Simulation summary

B2 NiMn by r²SCAN → density of states within about 0.4 eV of the Fermi energy 0.492 states/eV per atom, spin polarisation in the vicinity of the Fermi level -37.14 %, largest local magnetic moment (spin contribution) 3.855 μ_B
barium disilicide [Pnma] by rev-vdW-DF2 → formation enthalpy -0.35 eV/atom [lab value: formation enthalpy -0.484 eV/atom (powder, Knudsen effusion vapour pressures)]
Sc6In2N [Fm-3m] by optB88-vdW → density of states within about 0.4 eV of the Fermi energy 0.922 states/eV per atom
YCoSn(100) surface [Pnma], 3.6 Å film by r2SCAN+rVV10 → E_vac − E_CBM 3.43 eV
MgHgZn2Se4 [Cm] by r²SCAN → me* 0.12 mₑ
Y3Sc2In3N8 [Cm], neutral N vacancy (site 8 of 8), 32-atom cell, from the pure elements by SCAN+rVV10 (remark: doubtful: it includes the strain energy of another functional's geometry) → energy of formation 3.02 eV
La2Zr2O5Te2 [I4/mmm] by r2SCAN+D3(BJ)-ATM → calculated direct gap Eg,dir 1.225 eV
manganese metagermanate(001) surface [C2/c], 5.2 Å film by HISS (remark: not the ground state) → E_vac − E_CBM 2.96 eV